Simulation summary

cubic dimagnesium silicide (under uniaxial strain of +1.2% in the [111] direction) was studied in HSE03, where its theoretical lowest direct bandgap equals 2.307 eV. In the lab, unstrained Mg2Si (Fm-3m) shows a smallest direct gap of 2.17 eV. Within PBEsol, NaP$_3$ [No. 166] is found to have a theoretical lowest direct bandgap of 0.766 eV. Within LDA, sphalerite zinc monoselenide (under uniaxial strain of -1% in the [001] direction) is found to have a theoretical lowest direct bandgap of 1.072 eV. Experimentally, unstrained ZnSe (zincblende, F-43m) has a band gap of 2.7 eV (298 K). Al$_3$AsSb$_2$ [No. 156] (under uniaxial strain of +1.5% in the [0001] direction) was studied in HSE06@PBE, where its theoretical lowest direct bandgap equals 1.024 eV. zinc blende Si$_{0.5}$Ge$_{0.5}$ [No. 216] ((001)-plane biaxial strain: -0.5%) was studied in PBE, where its theoretical lowest direct bandgap equals 1.327 eV. Within PBEsol, AlBP$_2$ [No. 160] ((11$\bar{2}$0)-plane biaxial strain: -1.5%) is found to have a theoretical lowest direct bandgap of 1.337 eV. rock salt strontium monotelluride (under 1 GPa) was studied in GW (G0W0@PBE), where its theoretical lowest direct bandgap equals 3.501 eV. Experiment gives SrTe (Fm-3m) at ambient pressure a smallest direct gap of 3.6 eV (optical spectroscopy). Within HSE06@PBE, CsNaS [P4/nmm] (at 1.5 GPa) is found to have a theoretical lowest direct bandgap of 3.783 eV. zinc blende aluminium antimonide ((001)-plane biaxial strain: +4.5%) was studied in GW (G0W0@LDA), where its theoretical lowest direct bandgap equals 1.371 eV. Experimentally, unstrained AlSb (zincblende, F-43m) has a smallest direct gap of 2.22 eV. B3 zinc monoxide (under 10 GPa) was studied in WC, where its theoretical lowest direct bandgap equals 0.689 eV. In experiments on ZnO (zinc blende, F-43m) at ambient pressure, the band gap is 3.27 eV. antifluorite dilithium selenide (under 3 GPa) was studied in GW (G0W0@PBE), where its theoretical lowest direct bandgap equals 5.471 eV. Within HSE06@PBE, MgCd$_2$S$_3$ [No. 156] is found to have a theoretical lowest direct bandgap of 2.546 eV.